Calculated properties

compound, space group, system, theory, remark, calculated smallest direct gap [eV], experimental value
triclinic C12H16Cl4N2O6Pt, P-1, at 8 GPa, DFT (LDA), -, 0.986, -
tetragonal CaCdO2, P4/nmm, -, PBE0-1/3, -, 4.548, "Cd0.5Ca0.5O (alloy, Fm-3m): optical gap = 2.83 eV"
rhombohedral AgScSeS, R3m, in the unit cell of AgInSeS, hybrid DFT (HSE06), -, 2.780, -
rhombohedral Cu2Cr3TaS8, R-3m, magnetic moments in a 120° arrangement, HISS, doubtful, 0.492, -
hexagonal HfClI3, P63mc, -, B1WC, -, 4.198, -
triclinic ScAu3O6, P-1, -, hybrid DFT (HSE06), -, 2.551, -
monoclinic Na4Y2ScInTe8, C2/m, -, hybrid DFT (HSE06), -, 0.292, -
GeSnO4, C2, -, GW (G0W0 from PBE), -, 4.903, -